Simulation summary

| compound | space group | system | method | remark | result | observed |
|---|---|---|---|---|---|---|
| La2MgO4 | Cmce | - | PBE0 | - | calculated band gap 5.57 eV | - |
| Mg4GeTe5 | R-3m | - | r²SCAN+rVV10 | - | formation energy -0.79 eV/atom | - |
| Ba8InGaSb6O24 | I-4m2 | - | perturbation theory for the dielectric response (r²SCAN) | - | electronic permittivity behind the polarons 5.84 | - |
| RuO2 | P42/mnm | - | HSE06 hybrid DFT | - | calculated band gap 0.60 eV | band gap 0 eV (a metal, no gap) |
| rhombohedral perovskite lanthanum aluminum oxide | - | temperature: 300 | r2SCAN meta-GGA | - | lattice thermal conductivity along c at 300 K by the Boltzmann equation in r2SCAN 11.53 W/(m K) | thermal conductivity 11.5 W/(m K) (295 K, dc heated bar) |
| BiNbO4 | Pnna | gap: HSE06, wavelength: 365, thickness: 500 | r2SCAN meta-GGA | - | calculated Kane energy of the transition across the least direct gap 0.04 eV | - |
| CoAg3 | P4/nmm | - | r2SCAN meta-GGA | the magnetic order is undecided | net magnetic moment 0.48 μB/atom | - |
| Ca2PtInGaAs3 (0001) | P-3m1 | - | r²SCAN+rVV10 | - | surface energy 1.00 J/m2 | - |
| TiFe2BeSi2 | C2/m | - | r2SCAN meta-GGA | - | density 5.34 g/cm³; energy above competing phases 210 meV/atom; cohesive energy 4.77 eV/atom; states at Fermi level 0.33 per eV per atom | - |
| rock-salt hafnium mononitride (100) | Fm-3m | - | r2SCAN meta-GGA | - | work function 2.11 eV | HfN (Fm-3m): work function 3.7 eV |
| Cs2KBiF6 | Fm-3m | - | HSE06 with spin-orbit coupling where it matters, averaged at 300 K | - | mean hole mass in HSE06 3.33 mₑ | - |
| Fe2RuBe2Si3 (110) | P4/mmm | nonmagnetic calculation | r2SCAN meta-GGA | - | surface energy 1.89 J/m2 | - |
| Nb4SnTe | P4mm | - | r²SCAN with the coupling to phonons | - | Sommerfeld coefficient γ in r2SCAN 18.12 mJ/(mol K²) | - |
| Ti2Nb4V4O11 | C2/m | double counting: following, bands: r2scan, kelvin: 600, wavelength: 633 | r²SCAN+DMFT at 600 K with no U on the anions | - | reflectance at 633 nm by DMFT 38 %; absorption coefficient at 633 nm by DMFT 28.9 per μm; photon energy at which an insulator's absorption reaches 5 per μm by DMFT 1.1 eV; solar absorptance of an insulator's 200 nm film by DMFT 85 % | - |
| Li5Sr3Si4 (21-30) | P-6 | - | r²SCAN+rVV10 | perhaps lowered by a distortion | surface energy 0.34 J/m2 | - |
| Tc4C | R-3m | - | r2SCAN meta-GGA | - | density 10.73 g/cm³; energy above competing phases 90 meV/atom; cohesive energy 6.49 eV/atom; states at Fermi level 0.63 per eV per atom | - |
| sulvanite-type copper vanadium telluride | - | temperature: 600, bands: hse06, carriers: electrons, doping: 19 | phonons at Γ and the response to a field (r²SCAN) | - | static permittivity, as AMSET was given it 10.8; polar phonon's effective energy 13 meV | - |
| NaAu4Ga2 | P2_1/c | - | r²SCAN+rVV10 | - | net magnetic moment 0.00 μB/atom | - |
| TmCuO2 | R-3m | - | r2SCAN meta-GGA | 4f moments left out | net magnetic moment 0.00 μB/atom | - |
| ordered AuCd0.75Zn0.25 | Cmmm | - | G0W0 from r²SCAN | - | lifetime of electrons at 2 eV by G0W0 20.5 fs; inelastic mean free path of electrons at 2 eV by G0W0 25.3 nm; inelastic mean free path of electrons at 5 eV by G0W0 4.9 nm; lifetime of holes at 2 eV by G0W0 14.4 fs; inelastic mean free path of holes at 2 eV by G0W0 16.7 nm | - |
| Sc3ZrTc8 (10-11) | P3m1 | - | r2SCAN meta-GGA | - | surface energy 2.54 J/m2 | - |
| GaSiAsSe | R3m | - | HSE06 hybrid DFT | - | calculated least direct gap 1.87 eV | - |
| Hf3Sb2O9 | C2 | - | r2SCAN meta-GGA | - | bulk modulus 149 GPa | - |
| Ta5NbSn2 | P-4m2 | - | r2SCAN meta-GGA | - | bulk modulus 188 GPa | - |
| NaCaI3 | R3c | temperature: 300 | Boltzmann equation in PET-MAD, on a structure that the potential relaxed and DFT didn't | - | share of the lattice thermal conductivity that is tunnelling between modes at 300 K by the Boltzmann equation in a learned potential 13.00 %; share of the heat-carrying phonons' scattering that is by four-phonon collisions at 300 K by the Boltzmann equation in a learned potential 16.0 %; free path beyond which half of the heat is carried at 300 K by the Boltzmann equation in a learned potential 21.0 nm; lattice thermal conductivity along a at 300 K by the Boltzmann equation in a learned potential 0.75 W/(m K); lattice thermal conductivity along b at 300 K by the Boltzmann equation in a learned potential 0.75 W/(m K); lattice thermal conductivity along c at 300 K by the Boltzmann equation in a learned potential 1.00 W/(m K) | - |
| FeNiB2 | Pmc2_1 | - | revTPSS | - | volume 7.7 Å³/atom | - |
| low cristobalite (silicon dioxide) | - | - | HSE06 hybrid DFT | - | calculated band gap 7.40 eV | SiO2 (phase not stated): band gap 9.0 eV (300 K) |
| Cu3Ta7O19 | P63/m | - | r2SCAN meta-GGA | - | density 8.61 g/cm³; energy above competing phases 20 meV/atom; cohesive energy 6.86 eV/atom | - |
| FeGe | Pnma | - | r2SCAN meta-GGA | - | largest atomic moment 2.28 μB; magnetisation 0.85 T; size of the spin polarisation at Fermi level 13 %; lead of parallel spins over the best other order 27 meV per magnetic atom | FeGe (B35-type hexagonal kagome (CoSn type), P6/mmm): ordered moment 1.5 μB (single crystal, for Fe, neutron scattering); FeGe (cubic B20, P213): saturation moment per atom 0.5 μB |
| SiBC2 | F-43m | - | r2SCAN meta-GGA | - | calculated band gap 2.27 eV | - |
| SrPd2Al2 | P4/nmm | (102) surface | r2SCAN meta-GGA | - | surface energy 1.07 J/m2 | - |
| dicalcium plumbide (Ca2Pb) | Pnma | - | r2SCAN meta-GGA | - | shear modulus 18 GPa; Young's modulus 46 GPa | - |